1. Ni5Si3 (space group P63/mcm): DFT-r2SCAN volume per atom 11.1 Å³ per atom
2. BiNiO3 (space group P212121): r²SCAN+U volume per atom 12.3 Å³ per atom
3. CuGaGe2P4 (space group P-42m): r²SCAN+rVV10 volume per atom 19.2 Å³ per atom
4. NaPa3O8 (space group Pm-3m): DFT-HSE06 volume per atom 12.6 Å³ per atom
5. Nb2VO6 (space group P42/mnm): DFT-r2SCAN volume per atom 11.4 Å³ per atom
6. Tl2Pd2O5 (space group P42/mmc): DFT-r2SCAN volume per atom 14.2 Å³ per atom
7. HoCuO3 (space group P63cm): r²SCAN+U volume per atom 12.0 Å³ per atom
8. Ca5Al2P6 (space group Pbam): DFT-r2SCAN volume per atom 22.0 Å³ per atom
9. ordered Na0.5Li0.5CuO2 (space group P2/m): r²SCAN+U volume per atom 10.3 Å³ per atom
10. Hg4MoO5 (space group P2/c): r²SCAN+rVV10 volume per atom 17.8 Å³ per atom
11. Be4TeSe3 (space group I-42m): r²SCAN+rVV10 volume per atom 18.3 Å³ per atom
12. Ti2V3O10 (space group Pmn21): HSEsol volume per atom 9.8 Å³ per atom
13. Cr3O8 (space group Cmmm): DFT-r2SCAN volume per atom 11.1 Å³ per atom
14. ordered Mg0.5Zn0.5GeAs2 (space group P2221): r²SCAN+rVV10 volume per atom 24.0 Å³ per atom
15. RbNaMgSb (space group P4/nmm): DFT-r2SCAN volume per atom 36.4 Å³ per atom
16. BaMgSi (space group P4/nmm): r²SCAN+rVV10 volume per atom 28.0 Å³ per atom; vs experimental value: volume = 27.88 Å³/atom (diffraction)
17. La14Ti12O45 (space group P312): r²SCANh volume per atom 12.3 Å³ per atom
18. K5Na2LiSi8 (space group P212121): DFT-r2SCAN volume per atom 28.4 Å³ per atom
19. HfRu2Ir2Ga3 (space group R3m): r²SCAN+rVV10 volume per atom 14.3 Å³ per atom
20. Rh3Ga3Ge4 (space group Im-3m): DFT-r2SCAN volume per atom 16.4 Å³ per atom
21. La3Os (space group R-3c): DFT-r2SCAN volume per atom 35.5 Å³ per atom
22. ThTeSe2 (space group P21/m): vdW-DF-cx volume per atom 29.8 Å³ per atom
23. YAc2RhO7 (space group Cmcm): DFT-r2SCAN volume per atom 14.5 Å³ per atom
24. VO2 (space group I4/m): DFT-r2SCAN volume per atom 12.0 Å³ per atom; vs experimental value: VO2 (P21/c): volume = 9.79 Å³/atom (diffraction)
25. Ti5O9 (space group P1): r²SCAN+U volume per atom 10.7 Å³ per atom; vs experimental value: volume = 10.55 Å³/atom (diffraction)
26. Ta2Ge (space group Pnma): DFT-r2SCAN volume per atom 16.9 Å³ per atom
27. LaBi3Ge3Se9S3 (space group R3c): DFT-r2SCAN volume per atom 26.2 Å³ per atom
28. YTa3O6 (space group P6322): DFT-r2SCAN volume per atom 12.7 Å³ per atom
29. SrNi3Sb3 (space group Pm-3): DFT-r2SCAN volume per atom 23.2 Å³ per atom
30. La2Co2O5 (space group Pnma): r²SCAN+U volume per atom 13.8 Å³ per atom
31. Li2Si2O5 (space group Ccc2): DFT-r2SCAN volume per atom 11.3 Å³ per atom; vs experimental value: volume = 11.23 Å³/atom (293 K, diffraction)
32. Sc2SiBSe (space group P-6m2): DFT-r2SCAN volume per atom 15.8 Å³ per atom